At the LDA level, GeSiC2 (P-6m2) (1.5 GPa) shows a cell volume per atom of 13.8 A^3/atom.
According to GGA-PBEsol, LiZrNO (P-6m2) has a cell volume per atom of 12.0 A^3/atom.
At the PBEsol+D3(BJ) level, CuAu-ordered GaAlN2 shows a cell volume per atom of 10.8 A^3/atom.
At the rVV10 level, CdI2-type SnSe2 (uniaxially strained by +4.5% along [11-20]) shows a cell volume per atom of 27.2 A^3/atom. In the lab, unstrained SnSe2 (P-3m1) shows a volume of 25.64 Å³/atom (diffraction).